Simulation summary

According to HSE06, tetragonal Au₂RhSc in I4/mmm, no. 139 has a density of states N(E) averaged over approximately EF ± 0.2 eV of 0.246 states/eV per atom and a mean magnitude of the group velocity on the Fermi surface of 5.655 10⁵ m/s.
At the GW (G₀W₀@HSE06) level, orthorhombic AuNCO in Cmcm, no. 63 shows a theoretical minimum direct band gap of 2.715 eV.
At the HSE06 level, tetragonal AgPdLu₂ in P4/mmm, no. 123 (remark: without LO-TO splitting) shows a top zone-centre optical mode of 125 cm-1.
According to HSE06, triclinic SnC₂N₂S₂ in P1̄, no. 2 has a theoretical Eg of 3.16 eV. In experiments on it, the optical gap is 3.37 eV (powder, diffuse reflectance).
At the r²SCAN level, orthorhombic ordered Cs₀.₅Rb₀.₅Te in Pmc2₁, no. 26 shows a theoretical Eg of 1.27 eV.
According to PET-OMat-S (machine-learned potential), tetragonal ZnZr₂ScN in P4/mmm, no. 123 has a formation enthalpy of -0.92 eV/atom.
At the LDA level, tetragonal Al₄FeMn₃ in P4/mmm, no. 123 (+1.5% (110) biaxial strain) shows a density of states N(E) averaged over approximately EF ± 0.2 eV of 0.839 states/eV per atom, a spin polarization P close to the Fermi level of -43.91 % and a maximum atom-resolved spin moment of 1.935 Bohr magnetons.
At the TM level, rhombohedral ordered GeS₀.₂Se₀.₆Te₀.₂ in R3m, no. 160 (remark: doubtful: it includes the strain energy of another functional's geometry) shows a formation enthalpy of -0.16 eV/atom.
At the r²SCAN level, triclinic PbSnGe₂Si₈ in P1, no. 1 shows a direction-averaged hole mass mh (harmonic mean) of 0.153 mₑ, a highest Γ-point phonon frequency of the simulation cell of 502.2 cm-1 and a ΔE_mix vs. Cm SnGeSi₄ and Cm PbGeSi₄ of 0.491 meV atom⁻¹.
According to Hartree-Fock, gamma-Ni₂SiO₄ (-0.8% (110) biaxial strain) has a net magnetic moment μ of 0.57 μB per atom.
At the r²SCAN+SOC level, SnPbGe2Te6 in P312 shows a density of states N(E) averaged over approximately EF ± 0.2 eV of 0.306 states/eV per atom.
At the PBEsol level, tetragonal ordered CaS₀.₇₅Se₀.₂₅ in P4/mmm, no. 123 shows a theoretical Eg of 2.03 eV.
At the LAK level, trigonal InCuS₂ in P3m1, no. 156 (remark: doubtful: it includes the strain energy of another functional's geometry) shows an energy relative to the I4̄2d phase of 92.99 meV atom⁻¹.
At the PBEsol level, trigonal ordered Rb₀.₅K₀.₅ZnP in P3̄m1, no. 164 shows a direction-averaged hole mass mh (harmonic mean) of 0.184 mₑ, a shear modulus (VRH average) of 28.29 GPa, a polycrystalline Young's modulus (Hill) of 68.76 GPa, a C11 of 117.6 GPa and a C12 of 32.93 GPa.
At the LDA level, rhombohedral Rh₅Mg in R32, no. 155 shows a density of states N(E) averaged over approximately EF ± 0.2 eV of 1.375 states/eV per atom.
At the HSE06 level, orthorhombic Ca₂SiO₄ in Pbam, no. 55 shows a theoretical Eg of 5.11 eV.
According to PBEsol on HSE06 bands + spin-orbit coupling, monoclinic ordered Ga₀.₅Al₀.₅BN₂ in Pm, no. 6 has an electron mobility (directional average, 300 K) of 52.09 cm²/Vs, an average electron mobility in the strained plane at room temperature of 63.15 cm²/Vs, an electron mobility perpendicular to the strained plane at room temperature of 29.96 cm²/Vs, a one-third of the trace of the hole mobility tensor at room temperature of 105.8 cm²/Vs, an average hole mobility in the strained plane at room temperature of 40.81 cm²/Vs and an out-of-plane hole mobility at room temperature (normal to the strain plane) of 235.8 cm²/Vs.
At the AM05 level, orthorhombic ordered Hf₀.₇₅Zr₀.₂₅N in Pmmm, no. 47 shows a formation enthalpy of -2.04 eV/atom.
According to r²SCAN, tetragonal MgCu₂SiS₄ in I4̄2m, no. 121 (remark: without LO-TO splitting) has a top zone-centre optical mode of 503 cm-1.
According to AM05, monoclinic ordered Sc₀.₅Al₀.₅N in P2/m, no. 10 has a volume per atom of 9.8 Å3/atom.
According to PBEsol, TaSiCSn in R3m has a volume per atom of 17.0 Å3/atom.
At the r²SCAN level, monoclinic GaAlSTe₂ in Cc, no. 9 shows a formation enthalpy of -0.64 eV/atom.
At the HISS level, tetragonal HgNiYGe₂ in I4̄m2, no. 119 (+1.5% (001) biaxial strain) (remark: without LO-TO splitting) shows a top zone-centre optical mode of 289 cm-1.
According to PBEsol, rhombohedral ordered Cs₁.₅Li₁.₅Sb in R3̄m, no. 166 has a bulk elastic modulus of 13 GPa.